DFT results

r2SCAN meta-GGA predicts that GeO(SeO4) (space group C2/c, no. 15) has a net magnetization of 0.00 μ_B/atom.
r2SCAN+rVV10 gives Te24O49 (space group P1, no. 1) an average volume per atom of 15.0 Å³/atom.
r2SCAN+rVV10 predicts that the (111) surface of InTh4Te3 (space group Im-3m) has a surface energy γ of 1.18 J m-2.
r2SCAN meta-GGA gives BaHf12P15 (space group P-62m, no. 189) a heat of formation of -1.24 eV per atom.
r2SCAN meta-GGA gives KCuHfS3 (space group Cmcm, no. 63) a static relative permittivity ε_r screening a point charge of 23.0.
r2SCAN meta-GGA predicts that Ni8Zn3GeSi12 (space group I-4m2, no. 119) has a calculated E_g of 0.00 eV.
r2SCAN meta-GGA gives KTlLa4O4Te3 (space group C2/m, no. 12) a heat of formation of -2.69 eV per atom.
an independent-particle absorption spectrum (r2SCAN, shifted to HSE06's gap) gives BaSrZrNbO6 (space group R-3, no. 148) (gap: HSE06, wavelength: 589, thickness: 500) a calculated absorption onset relative to the band gap of 0.29 eV, a refractive index at 589 nm of 2.58 and an optical anisotropy Δn (589 nm) of 1.029.
r2SCANh gives Mg3Zn12GeSe16 (space group I-43m) a calculated E_g of 1.56 eV.
GGA-PBEsol predicts that the (21-1) surface of Lu8O11 (space group Cc) (remark: may be polar) has a surface energy γ of 1.02 J m-2.
r2SCAN meta-GGA predicts that CuHg2BS4(100) (space group I-4, no. 82) has a valence band maximum below the vacuum level of 5.09 eV.
r2SCAN+U predicts that spinel magnesium chromite has a calculated density of 4.39 g/cc and a ΔE vs. competing phases of -54 meV per atom. Experiment gives MgCr2O4 (Fd-3m) a density of 4.415 g/cm³ (picrochromite, spinel, 299 K, X-ray diffraction).
GGA-PBEsol gives Ti4Ge3(100) (space group I-43d, no. 220) a surface energy γ of 2.01 J m-2.
r2SCAN meta-GGA predicts that CaNiSi2 (space group Cmcm, no. 63) has a heat of formation of -0.61 eV per atom.
rev-vdW-DF2 gives GaSbS3 (space group Cmc21, no. 36) a calculated density of 3.92 g/cc and a ΔE vs. competing phases of 34 meV per atom.
r2SCAN meta-GGA gives Ta3VNi2(001) (space group Fmm2, no. 42) a surface energy γ of 2.73 J m-2.
r2SCAN meta-GGA predicts that ordered Hf0.5Zr0.5O2(011) (space group P212121, no. 19) has a surface energy γ of 1.45 J m-2.
r2SCAN meta-GGA gives BPH (space group Cm, no. 8) a calculated E_g of 2.28 eV.
HSE06 hybrid DFT gives In8Ga16PN23 (space group Pm, no. 6) an average volume per atom of 12.9 Å³/atom.
r2SCAN meta-GGA predicts that C14 HfAl2(10-12) has a vacuum work function of 4.06 eV.
HSE06 hybrid DFT predicts that cubic zinc indium sulfide (space group Fd-3m, no. 227) has a calculated smallest direct gap of 2.56 eV. Experimentally, ZnIn2S4 (hexagonal, P63mc) has a band gap of 2.4 eV (powder, UV-vis diffuse reflectance).
r2SCAN meta-GGA predicts that Y2MnRh5B2 (space group P4/mbm, no. 127) has a heat of formation of -0.78 eV per atom.
the study of doping limits (r2SCAN, against HSE06's band edges) gives Y7ScO12 (space group C2/c, no. 15) an n-type Fermi-level limit below E_C of 0.03 eV and a p-type Fermi-level pinning energy above the valence-band maximum of 0.79 eV.
HSE06 hybrid DFT predicts that (CH4)8(CS2) (space group C2) has a calculated E_g of 4.55 eV.
r2SCAN meta-GGA gives Sm23Mg4Pt7 (space group P63mc, no. 186) a calculated density of 8.38 g/cc, a ΔE vs. competing phases of -3 meV per atom and a density of states at the Fermi level of 0.86 per eV per atom.
r2SCAN meta-GGA gives Ag2BeSiO4 (space group I-42d, no. 122) a heat of formation of -1.86 eV per atom.
SCAN gives Ba3SiTe3Se2 (space group Pccn) a heat of formation of -1.52 eV per atom.
r2SCAN meta-GGA predicts that IrGa (space group P213, no. 198) has an average volume per atom of 14.3 Å³/atom. In the lab, IrGa (Pm-3m) shows a volume of 13.55 Å³/atom (diffraction).
r2SCAN+rVV10 gives Na3Ga3SiSe8 (space group P4/nbm, no. 125) a heat of formation of -0.92 eV per atom.
r2SCAN meta-GGA predicts that MnPd2Cd(001) (space group P2/m, no. 10) (remark: on (001), S next to Cd and Pd, H to Pd) has a r²SCAN barrier height E_b for dissociative chemisorption of gaseous H2S of 0.17 eV, a DFT-r2SCAN reaction barrier for H2S dissociation from the adsorbed molecular precursor of 0.42 eV, a TS energy for H2S bond scission calculated with the r2SCAN meta-GGA of 0.17 eV and a dissociative chemisorption energy of H2S with fragments on neighbouring sites at the r²SCAN level of -0.62 eV.
r2SCAN meta-GGA predicts that Ca5Zn7Mo6O30 (space group P-1) has a shear modulus of elasticity of 19 GPa and a modulus of elasticity of 49 GPa.
r2SCAN meta-GGA gives La2NF (space group I41/amd, no. 141) a heat of formation of -2.19 eV per atom.